Calculations on lead chloride fluoride (#216) with HSE yield a calculated band gap of 4.94 eV. Experimentally, PbClF (P4/nmm) has a band gap of 5.2 eV (single crystal, reflection spectroscopy).
Calculations on manganese bismuth telluride (#166) with HSE yield a calculated band gap of 1.14 eV. Experiment gives it a band gap of 0.17 eV (single crystal, 30 K, infrared interband onset).
Calculations on KTlO (#12) with HSE06 with spin-orbit coupling yield a calculated band gap of 1.85 eV.
With HSE, we obtain for anti-K2NiF4-type Ba4Bi2O a calculated band gap of 1.08 eV.
Calculations on MgTeO4 (P2/c) with HSE yield a calculated band gap of 3.65 eV.
Calculations on Sr3PbSe3S (#221) with HSE yield a calculated band gap of 1.75 eV.
Calculations on ordered K1.5Li0.5TiO3 (#12) with HSE yield a calculated band gap of 4.88 eV.
With HSE06+D3, we obtain for InGeTe3 (#148) a calculated band gap of 0.94 eV.
Calculations on ordered Fe3Ge0.5Si0.5 (#187) with r²SCAN yield a calculated band gap of 0.00 eV.
With GW (G₀W₀@r²SCAN), we obtain for CsGe3NbO9 (#155) a calculated band gap of 6.53 eV.
Calculations on Cs3Na2TaO5 (#15) with HSE yield a calculated band gap of 4.19 eV.
With GGA-PBEsol, we obtain for PbBi2Te2 (#164) a calculated band gap of 0.00 eV.
With r²SCAN, we obtain for CoAlSi (P4/nmm) a calculated band gap of 0.00 eV.
With r²SCAN+rVV10, we obtain for marcasite ferrous disulfide (#58) a calculated band gap of 1.35 eV.
Calculations on lanthanum oxysulphate (#15) with HSE yield a calculated band gap of 6.80 eV. Experiment gives it a band gap of 5.3 eV (monoclinic).
Calculations on HgVO3 (#12) with r²SCAN+rVV10 yield a calculated band gap of 2.18 eV.
With HSE, we obtain for KBa2Nb3O10 (#63) a calculated band gap of 2.78 eV.
With r²SCAN+rVV10, we obtain for HgSnF6 (#148) a calculated band gap of 3.12 eV.
Calculations on Na3Cu4Se4 (#12) with r²SCAN+rVV10 yield a calculated band gap of 0.00 eV.
With r²SCAN, we obtain for Na2Ba4O3 (C222) a calculated band gap of 0.00 eV.
Calculations on Na7SbS6 (#146) with r²SCAN yield a calculated band gap of 1.03 eV.
Calculations on LiAg3O2 (Ibam) with HSE yield a calculated band gap of 1.84 eV.
Calculations on Ra2LaI2Br5 (P21/m) with HSE yield a calculated band gap of 4.20 eV.
With HSE, we obtain for indium orthoarsenate (#82) a calculated band gap of 4.72 eV.